G-phase Sc6Ni16Ge7 | DFT-r2SCAN | mean atomic volume 13.3 Å3/atom
Y2CoSi2 (space group C2/m, monoclinic) | r²SCAN+rVV10 | mean atomic volume 18.7 Å3/atom
Ca3UO6 (space group R-3) | DFT-HSE06 | computed band gap 4.16 eV
MnPd4Au3 (space group I4/mmm, tetragonal) | DFT-r2SCAN (remark: the magnetic order is undecided) | net magnetization 0.59 μB/atom
CuNiS2 (space group Cmc2_1, orthorhombic) | r²SCAN+rVV10 | bulk modulus K 92 GPa
MgPd5Te (space group P4/mmm, tetragonal), (112) slab | DFT-r2SCAN | work function Φ 4.65 eV
alpha-Sr2CrO4 | r²SCAN+DMFT at 600 K with no U on the anions | DMFT luminous transmittance of a 10 nm thick film 72.4 % | R(633 nm) from DMFT 19 % | paramagnetic gap from the DMFT optics calculation 0.0 eV; vs experiment: Sr2CrO4 (I4/mmm): band gap = 0.3 eV (film, in-plane optical conductivity)
TaPt3 (space group Pmmn, orthorhombic) | DFT-r2SCAN | bulk modulus K 284 GPa